Compound & Symmetry & System & Functional & Remark & Electron affinity [eV] & measured \\
\hline
zinc-blende InP(110) surface & F-43m, no. 216 & thickness t = 10.4 Å & WC & - & 4.05 & electron affinity 4.38 eV (single crystal, (110) face, photoelectric threshold minus gap) \\
monoclinic AuAgTe(001) surface & C2/m, no. 12 & thickness t = 11.1 Å & r2SCAN meta-GGA & - & 5.01 & - \\
monoclinic Sn3K2Te5(100) surface & C2/m, no. 12 & thickness t = 13.6 Å & r2SCAN+SOC & - & 3.44 & - \\
rhombohedral TlLuS2(11-20) surface & R-3m, no. 166 & thickness t = 7.7 Å & GAM & - & 3.01 & - \\
Ga3Al2P4Sb & Cm & (010) surface, 3.9 Å film & HISS & - & 3.50 & - \\
CaCO3-IIIb & P-1 & (001) surface, 12.4 Å film & DFT-LDA & - & 1.76 & - \\
orthorhombic LiCs2Sb(010) surface & Cmcm, no. 63 & thickness t = 13.1 Å & SG4 & - & 2.17 & - \\
Pt2SSe3 & - & sheet & r2SCAN meta-GGA & - & 4.44 & - \\
WMoS3Se & C2/m & sheet, 3 layers & HSE06+D3(BJ) & doubtful & 3.84 & - \\
monoclinic TiAl2SrO6(100) surface & C2/c, no. 15 & thickness t = 7.8 Å & DFT (PBEsol) & - & 2.48 & - \\
CdHgTe2 & Pnma & (001) surface, 18.0 Å film & DFT (PBEsol) & - & 4.12 & - \\
PbLiCsSe2 & - & (001)-oriented slab, film thickness ~10 Å, plane indexed on the ordered lattice & mTASK & - & 0.69 & - \\
rhombohedral Sb2STe2 & R-3m, no. 166 & two-dimensional (2D) nanosheet, N = 2 layers & HSE06+D3 & - & 4.22 & - \\
hexagonal MoTe2 & P-6m2, no. 187 & two-dimensional (2D) nanosheet, N = 2 layers & HSE12 & - & 3.65 & MoTe2 (P63/mmc): electron affinity 4.14 eV (film, 5.6 nm, UPS valence edge combined with the Tauc gap) \\
cubic RuTlCs2F6(110) surface & Fm-3m, no. 225 & thickness t = 6.5 Å & DFT (PBEsol) & - & 3.35 & - \\
β-Sr2GeN2(110) surface & - & thickness t = 9.7 Å & rev-vdW-DF2 & - & 2.31 & - \\
monoclinic ordered HfSe0.5Te1.5 & Pm, no. 6 & two-dimensional (2D) nanosheet, N = 3 layers & HISS & doubtful & 4.82 & - \\
rhombohedral Cu2MgSe2(11-20) surface & R-3m, no. 166 & thickness t = 11.7 Å & DFT (PBEsol) & - & 4.27 & - \\
orthorhombic ordered Si0.5Ge0.5(100) surface & Pnnm, no. 58 & 11.1 Å film with H-terminated surfaces & r2SCAN meta-GGA & - & 3.57 & - \\
tetragonal ordered AlP0.8Sb0.2(100) surface & I-4, no. 82 & thickness t = 13.3 Å & SCAN+rVV10 & - & 4.39 & - \\
orthorhombic PdRbCsSe2(100) surface & Imm2, no. 44 & thickness t = 3.8 Å & rev-vdW-DF2 & - & 3.20 & - \\
trigonal Zn2Ba2O2SeTe(11-20) surface & P3m1, no. 156 & thickness t = 4.2 Å & HISS+SOC & - & 1.49 & - \\
rhombohedral ordered In0.2Ga0.8P(11-20) surface & R3m, no. 160 & thickness t = 3.9 Å & DFT (PBEsol) & - & 3.79 & - \\
rhombohedral Hg3CdS2Te2(11-20) surface & R3m, no. 160 & thickness t = 8.7 Å & DFT-LDA & - & 4.55 & - \\